{"formula": "CuCd2InS4", "sg": "I-42m", "xc": "HSE06", "volume [Å^3/atom]": 23.5}
{"formula": "La2Ni2Cd", "sg": "Cmmm", "xc": "r2SCAN", "volume [Å^3/atom]": 23.0}
{"formula": "Lu7Y8InO16(O2)8", "sg": "Cm", "xc": "r2SCAN", "volume [Å^3/atom]": 12.5}
{"formula": "Rb2ZrBr6", "sg": "Fm-3m", "xc": "r2SCAN+rVV10", "volume [Å^3/atom]": 33.1}
{"formula": "IrGa4Al", "sg": "I4/mcm", "xc": "r2SCAN", "volume [Å^3/atom]": 16.6}
{"formula": "Hg3TeS2", "sg": "Cc", "xc": "r2SCAN", "volume [Å^3/atom]": 28.9}
{"formula": "NiGa7Al8Sb16", "sg": "P1", "xc": "PBEsol", "volume [Å^3/atom]": 28.4}
{"formula": "OsSi15C16", "sg": "Cm", "xc": "r2SCAN", "volume [Å^3/atom]": 10.5}
{"formula": "YTOS", "sg": "I4/mmm", "xc": "r2SCAN", "volume [Å^3/atom]": 14.8}
{"formula": "yttrium dialuminide", "sg": "Cmmm", "xc": "r2SCAN", "volume [Å^3/atom]": 20.8}
{"formula": "Ti2TaTl", "sg": "P4/mmm", "case": "spin polarization neglected", "xc": "r2SCAN", "volume [Å^3/atom]": 18.5}
{"formula": "Pb3TiO5", "sg": "Pmmn", "xc": "r2SCAN", "volume [Å^3/atom]": 16.8}
{"formula": "lithium orthotitanate", "sg": "Cmcm", "xc": "r2SCAN", "volume [Å^3/atom]": 9.9}
{"formula": "Ba5In2I2", "sg": "Cmce", "xc": "r2SCAN+rVV10", "volume [Å^3/atom]": 43.7}
{"formula": "RbCuZrTe3", "sg": "Cmcm", "xc": "r2SCANh", "volume [Å^3/atom]": 31.2}
{"formula": "MgNi5As2", "sg": "Immm", "xc": "r2SCAN", "volume [Å^3/atom]": 13.2}
{"formula": "Hf3InN", "sg": "Pm-3m", "xc": "r2SCAN+rVV10", "volume [Å^3/atom]": 17.5}
{"formula": "ScHf3N2", "sg": "P-3m1", "xc": "r2SCAN", "volume [Å^3/atom]": 15.6}
{"formula": "RhCu2", "sg": "P-3m1", "xc": "r2SCAN", "volume [Å^3/atom]": 12.4}
{"formula": "Cu3PSe4", "sg": "Pmn21", "experiment": "volume = 20.39 Å³/atom (diffraction)", "xc": "r2SCAN", "volume [Å^3/atom]": 20.4}
{"formula": "AgZn2AlO4", "sg": "Pmn21", "xc": "r2SCAN+rVV10", "volume [Å^3/atom]": 12.1}
{"formula": "Ca2ZnSi2O7", "sg": "P-421m", "experiment": "volume = 12.80 Å³/atom (diffraction)", "xc": "r2SCAN", "volume [Å^3/atom]": 12.7}
{"formula": "RuCd8Ge7P16", "sg": "I-4", "xc": "r2SCANh", "volume [Å^3/atom]": 22.2}
{"formula": "Sr3FeTiO7", "sg": "I4mm", "xc": "r2SCAN", "volume [Å^3/atom]": 12.6}